Crystal; Space group; System; Functional; Result; experiment
Cd₂At₂I₂O₁₂; P2₁; -; r2SCAN+rVV10; ΔHf -0.67 eV per atom; -
Sn₂Tl₂Te₃; C2/m; -; r²SCAN; high-frequency dielectric constant 21.99; -
MoCo₃LiO₅; C2/c; -; r2SCAN+U; ΔHf -1.55 eV per atom; -
ZnNa₂Se₂; Ibam; -; r2SCAN+rVV10; "Fröhlich electron–LO-phonon coupling constant α for the conduction band 1.24; large-polaron binding energy Ep (electrons) 32.9 meV; dimensionless Fröhlich parameter α (holes) 2.88; Fröhlich polaron binding energy for holes 78.2 meV; average energy of the polar LO modes 26 meV; total (electronic + ionic) dielectric constant used for polaron modeling 10.2"; -
columbite TiO₂; -; -; HSE; calculated bandgap energy 4.22 eV; TiO2 (Pbcn): optical gap = 3.18 eV (nanostructure, roughly, taken as an indirect gap, at an unstated temperature, by EELS and diffuse reflectance, on a nanocrystalline powder)
Cd₂SeBr₂; R-3m; -; r2SCAN+rVV10 with independent particles and r2SCAN+rVV10's gap, at long wavelengths; "IPA birefringence Δn(0) in the static limit 0.122; n(0) (IPA) 2.46"; -
Rh₃ThB; Pm-3m; temperature: 300; PET-OMat, anharmonic (SCPH), on a structure that the potential relaxed and DFT didn't; "static frequency of the softest supercell mode at room temperature from SCPH with an MLIP 37 cm⁻¹; static frequency of the softest cell-doubling mode at room temperature (SCPH, machine-learned potential) 60 cm⁻¹; lattice anharmonicity σ for thermal plus zero-point displacements at room temperature by SCPH with a machine-learning force field 0.22; vibrational free energy at room temperature from SCPH with a machine-learned potential -19.3 meV/atom; minimum T with no imaginary phonon modes (SCPH + MLIP) 0.0 K"; -
Rh2As; Fm-3m; -; r²SCAN; "average 700–1350 nm optical absorption per particle volume for a small spherical nanoparticle in water 7.9 μm² per μm³; average 400–700 nm optical absorption per particle volume for a small spherical nanoparticle in water 17.7 μm² per μm³"; -
Hf2Ru3Si; P63/mmc; wavelength: 450, thickness: 10; GGA-PBE; "CIE 1976 a,b chroma 3; integrated solar absorptance A_sol of an optically flat surface 36 %; luminous transmittance in daylight (10 nm film) 16 %; width of the photon-energy range with indefinite permittivity 0.00 eV; polarization-dependent reflectance difference (450 nm) 9 points"; -
wurtzite GaN; -; -; r²SCAN; "highest electromechanical coupling k² of a plate in the thickness-longitudinal mode 1.5 %; max. longitudinal piezoelectric d coefficient 2.5 pC/N; e33,max 0.75 C m⁻²; highest longitudinal piezoelectric g coefficient 25.9 mV m/N; hydrostatic piezoelectric coefficient dh 0.1 pC/N; orientation-optimized shear piezoelectric coefficient 3.6 pC/N"; -
AcTeSe; Immm; -; r2SCAN+rVV10; "ρ_calc 7.03 g/cm^3; energy relative to the most stable decomposition products 39 meV/atom; cohesive energy of the solid 4.88 eV per atom; Fermi-level density of states 0.19 per eV per atom"; -
Ca2TiO4; P42/ncm; -; r²SCAN; "ρ_calc 3.68 g/cm^3; energy relative to the most stable decomposition products 25 meV/atom; cohesive energy of the solid 6.25 eV per atom"; -
Ga₂Y₂I; P6₃/mmc; -; r2SCAN+rVV10; "max. eigenvalue of the ωp tensor 3.55 eV; intermediate-to-minimum plasma frequency ratio 2.4"; -
ZrSc₃S₄; Pm-3m; -; GGA-PBE; net magnetization 0.00 μ_B/atom; -
Tl₂TeS₂; Cmc2₁; -; r2SCAN+rVV10; ΔHf -0.28 eV per atom; -
Ca2AgO3; Immm; -; r2SCAN+rVV10; net magnetization 0.00 μ_B/atom; -
LiNaTeO₄; P2/m; -; r²SCAN; net magnetization 0.00 μ_B/atom; -
BiSb; Fm-3m; -; GGA-PBEsol; net magnetization 0.00 μ_B/atom; -
BaHSeI; P6₃mc; -; r2SCAN+rVV10; "lowest optical phonon frequency ω_opt(Γ) 33 cm⁻¹; highest zone-centre vibrational frequency including the LO shift 2419 cm⁻¹; mean polar phonon frequency 80 cm⁻¹"; -
AgBr; P4/nmm; -; vdW-DF-cx; net magnetization 0.00 μ_B/atom; -
TiSrTeO₆; P312; -; HSE; calculated minimum direct band gap 4.49 eV; -
HgPd₃; I4/mmm; -; r²SCAN; net magnetization 0.00 μ_B/atom; -
In2NbMoS4; P-6m2; -; rev-vdW-DF2; ΔHf -0.83 eV per atom; -
CuTe₂Br; P2₁/c; -; r2SCAN+rVV10; V/N 28.8 Å3/atom; volume = 28.44 Å³/atom (diffraction)